DFT results

delafossite CoPdO2 (R-3m)
functional: DFT (r2SCAN)
remark: without LO-TO splitting
highest zone-center phonon frequency: 714 cm⁻¹
lab value: highest zone-centre phonon = 730 cm⁻¹ (delafossite, single crystal)

LiO2Cl (Cmcm), at 1 GPa
functional: HSE06+D3
remark: without LO-TO splitting
highest zone-center phonon frequency: 895 cm⁻¹

VIrGe (F-43m)
functional: DFT (LDA)
remark: without LO-TO splitting
highest zone-center phonon frequency: 239 cm⁻¹

gallium bismuthide (GaBi) (Fm-3m)
functional: DFT-PBEsol
remark: without LO-TO splitting
highest zone-center phonon frequency: 115 cm⁻¹

NaCaLaCl6 (P3)
functional: PET-MAD-S 1.6 (machine-learned potential)
remark: without LO-TO splitting
highest zone-center phonon frequency: 240 cm⁻¹

Al2Ni3AgHf2 (P-4m2)
functional: DFT-PBEsol
remark: without LO-TO splitting
highest zone-center phonon frequency: 293 cm⁻¹

Zn5Mg2S5Te2 (R3m)
functional: DFT (r2SCAN)
remark: without LO-TO splitting
highest zone-center phonon frequency: 396 cm⁻¹

Zn3Mg3S2Se4 (Cm)
functional: DFT (r2SCAN)
remark: without LO-TO splitting
highest zone-center phonon frequency: 349 cm⁻¹

BaGe2 (P-3m1)
functional: DFT-PBEsol
remark: without LO-TO splitting
highest zone-center phonon frequency: 213 cm⁻¹

Hf2S3Se (Pm), -0.75% biaxial strain in the (100) plane
functional: HSE06+D3
remark: without LO-TO splitting
highest zone-center phonon frequency: 331 cm⁻¹

antifluorite lithium telluride, -1.5% biaxial strain in the (001) plane, other dimensions held
functional: DFT (r2SCAN)
remark: without LO-TO splitting
highest zone-center phonon frequency: 316 cm⁻¹

RuPSe (P2_1/c)
functional: DFT-PBEsol
remark: without LO-TO splitting
highest zone-center phonon frequency: 392 cm⁻¹